Simulation summary

theta-TaN (+1.5% equibiaxial strain in (0001)) was studied in PBE, where its volume equals 11.2 Å³/atom. As measured, unstrained TaN (P-6m2) has a volume of 10.78 Å³/atom (diffraction). MgCdS2 in P3m1, No. 156 was studied in PBE, where its static dielectric constant equals 8.2. TaIrAl2 in I-4m2, No. 119 (uniaxial strain ∥ [110]: +2.4%, transverse dimensions constant) was studied in PBEsol, where its mean distance to the nearest neighbour equals 2.733 Å, its shortest distance from Al to its first shell of neighbours equals 2.733 Å and its longest distance from Al to its first shell of neighbours equals 2.814 Å. Within MACE-MPA-0 (machine-learned potential), Ba2CrReO6 in Fm-3m is found to have a shear modulus (Hill average) of 65.15 GPa, a Young's modulus (Hill average) of 164.6 GPa, an elastic constant C11 of 178.7 GPa, an elastic constant C12 of 84.03 GPa and an elastic constant C44 of 80.71 GPa. NbSiC2 in P3m1, No. 156 was studied in PBE, where its formation energy equals 0.03 eV/atom. Within r2SCAN+rVV10, Ba3BPO3 in P63/mmc, No. 194 is found to have a formation energy of -2.54 eV/atom. CeRhIn5 in P4/mmm, No. 123 (-3.6% equibiaxial strain in (001)) was studied in PBE, where its strain normal to the (001) plane equals 3.008 %. Within r2SCAN, rhombohedral BiFeO3 (under 20 GPa) is found to have a net magnetic moment of 0.00 μB/atom. In the lab, BiFeO3 (perovskite) shows a saturation moment per atom of 0.01 μB (in a saturating field, 5 K, weak ferromagnetism of canted antiferromagnet, epitaxial film, SQUID magnetometry). Within PBEsol, ScInS2Se in P2/m, No. 10 (at the lattice parameters of ScGaS2Se) is found to have a mean distance to the nearest neighbour of 2.526 Å and a mean distance from the In site to its 4 nearest neighbours of 2.490 Å. Sn3Ge2Pb in Imm2 was studied in PBE+SOC (remark: doubtful: it includes the strain energy of another functional's geometry), where its formation energy equals 0.13 eV/atom. Within PBE0@PBE, Mo2SSe3 in P3m1 is found to have a calculated smallest direct gap of 2.123 eV. Within BLYP, Sr2GeVO6 in P-3m1, No. 164 is found to have a net magnetic moment of 0.10 μB/atom. Within revPBE, CsCl-type CuZr is found to have a formation energy of -0.09 eV/atom. SnC3O8 in C2 was studied in PBEsol, where its mean electron effective mass equals 0.70 m_e. Within PBEsol, ReMoO6 in P4/mmm (-1% uniaxial strain along [100]) is found to have a density of states within about 0.2 eV of the Fermi level of 0.156 states/eV per atom, an energy relative to the unstrained cell of 2.664 meV/atom and a uniaxial stress, positive in tension of -6.516 GPa. Ba2YCu3O8 in P4/mmm, No. 123 (-2% equibiaxial strain in (001)) was studied in r2SCAN, where its calculated band gap equals 0.00 eV. WRuO4 in Cmmm, No. 65 was studied in PBEsol, where its lattice constant a equals 6.756 Å, its lattice constant b equals 6.829 Å, its lattice constant c equals 2.781 Å, its density equals 9.031 g/cm³, its mean distance to the nearest neighbour equals 1.956 Å and its shortest distance from O to its first shell of neighbours equals 1.923 Å. Cs2LiLuCl6 in R-3m, No. 166 (uniaxial strain ∥ [11-20]: +2.4%, transverse dimensions constant) was studied in LDA, where its mean electron effective mass equals 1.20 m_e. LiCuGa2S4 in Aem2 was studied in PBE+D3(BJ) (remark: doubtful: it includes the strain energy of another functional's geometry), where its energy relative to the I-4 order equals 43.61 meV/atom. CuSnO3 in R32, No. 155 was studied in MACE-MPA-0 (machine-learned potential), where its lowest optical phonon at the zone centre (negative if imaginary) equals 90.42 cm⁻¹. Within SCAN, spinel CdSc2S4 is found to have a hole mass (harmonic mean over directions) of 0.476 m_e. Within PET-OMAD-S (machine-learned potential), hcp Fe (uniaxial strain ε = -3% along [11-20]) (remark: without LO-TO splitting) is found to have a highest zone-center phonon frequency of 288 cm-1. Mn5Ge2Si in Pbam, No. 55 was studied in PBE, where its volume equals 12.4 Å³/atom. Within optB88-vdW, Ta3W3N4 in P4mm, No. 99 (uniaxial strain ε = +2.25% along [001]) (remark: doubtful) is found to have an energy relative to the unstrained cell of 7.308 meV/atom.